With LAK, we obtain for ordered NbAs0.5P0.5 (Cm) (+3% uniaxial deformation along [001], cell otherwise fixed) a theoretical band gap of 0.0 eV.
With PBEsol, we obtain for Fe13Ge3 (Pm-3m) (-0.75% (001) biaxial strain) a density of 8.830 g/cm³, a mean distance to the nearest neighbour of 2.423 Å, a shortest distance from Fe to its first shell of neighbours of 2.411 Å, a longest distance from Fe to its first shell of neighbours of 2.456 Å and a strain normal to the (001) plane of 1.143 %.
Calculations on PbSnS3 (Pm-3m) (P = 12 GPa) with PBEsol yield a theoretical band gap of 0.0 eV. As measured, PbSnS3 (orthorhombic, Pnma) at ambient pressure has a band gap of 1.05 eV.
With r²SCAN, we obtain for TiAl2 (I41/amd) (+1.5% biaxial strain in the (001) plane, other dimensions held) a mean distance to the nearest neighbour of 2.744 Å, a shortest distance from Ti to its first shell of neighbours of 2.749 Å and a longest distance from Ti to its first shell of neighbours of 3.029 Å.
With PBE0, we obtain for Na2CaBe2F8 (R-3m) a theoretical smallest direct gap of 10.26 eV.
Calculations on NbS3-I (P-1) with HSE06+D3 yield a lattice constant a of 4.949 Å, a lattice constant b of 6.688 Å, a lattice constant c of 9.271 Å, a density of 4.122 g/cm³, a mean distance to the nearest neighbour of 2.229 Å and a shortest distance from Nb to its first shell of neighbours of 2.432 Å. When it is measured, a = 4.963, b = 6.73, c = 9.144 Å (single crystal, single-crystal X-ray diffraction, on the paper's own axes) and the density is 4.143 g/cm³ (distorted ZrSe3 type).
Calculations on HgZn4S2Se3 (R3m) with SevenNet-l3i5 (machine-learned potential) yield a volume of 24 Å³ per atom.
With PBEsol, we obtain for FrKScAgCl6 (F-43m) a volume of 27 Å³ per atom.
Calculations on Sr4BiBr5 (C2/m) with BLYP yield a volume of 43 Å³ per atom.
With AM05, we obtain for Pd5ZnBi (P4/mmm) (+3% (001) biaxial strain) a theoretical band gap of 0.0 eV.
Calculations on Rh4AuCd3 (P4/mmm) with PET-OMat-S (machine-learned potential) yield an elastic constant C44 of 95.44 GPa, a Poisson's ratio (Hill average) of 0.379, a longitudinal speed of sound in a polycrystal of 4.073 km/s, a transverse speed of sound in a polycrystal of 1.796 km/s and an elastic Debye temperature of 236.1 K.
Calculations on Ga4Al3InAs6Bi2 (Cm) with TASK yield a hole mass (harmonic mean over directions) of 0.140 m_e.
Calculations on KIrO2 (P-3m1) with mBJ (remark: doubtful) yield a hole mass (harmonic mean over directions) of 2.671 m_e.
Calculations on ordered Mg0.5Zn0.5O (Cm) with PBEsol yield an electron effective mass of 0.26 electron masses.
Calculations on Zr2TiNi2Si3 (Cmc21) with HSE06 yield a density of states within about 0.4 eV of the Fermi level of 0.367 states/eV per atom.
With B3LYP, we obtain for CdHg2S2Se (Cmc21) (P = 3 GPa) a theoretical smallest direct gap of 1.209 eV.